DFT-LDA gives ZrTiSi2 (space group P21/m) a volume of 15.6 A^3/atom.

DFT-LDA predicts that ScTi3N4 (space group Pm-3m) has a volume of 9.5 A^3/atom.

PET-MAD-S 1.6+D3(BJ) (machine-learned potential) predicts that InGaO2 (space group R3m) has a volume of 14.7 A^3/atom.

DFT-LDA gives CrGe2Se2S (space group Immm, no. 71) a volume of 19.0 A^3/atom.

GGA-PBEsol gives Pb2SeTe (space group Pmc21, no. 26) a volume of 32.0 A^3/atom.

GGA-PBEsol predicts that TiHf2NbO8 (space group Pmmm, no. 47) has a volume of 11.8 A^3/atom.

PET-OMAD-S (machine-learned potential) gives Ga3PAs2 (space group Cm, no. 8) a volume of 21.8 A^3/atom.

r2SCAN+D3(BJ)-ATM predicts that ZrTaC2 (space group P4/mmm, no. 123) has a volume of 11.9 A^3/atom.

MACE-MPA-0 (machine-learned potential) gives Ta2Mo3 (space group Fmmm, no. 69) a volume of 16.7 A^3/atom.

GGA-PBEsol gives InPb4Te5 (space group I4/mmm, no. 139) a volume of 32.7 A^3/atom.

PET-MAD-S 1.6 (machine-learned potential) gives AgInTe2 (silver indium telluride) (space group R3m, no. 160) a volume of 34.1 A^3/atom. Experiment gives AgInTe2 (I-42d) a volume of 33.02 Å³/atom (diffraction).

GGA-PBE predicts that AgCuIn4 (space group I422, no. 97) has a volume of 21.9 A^3/atom.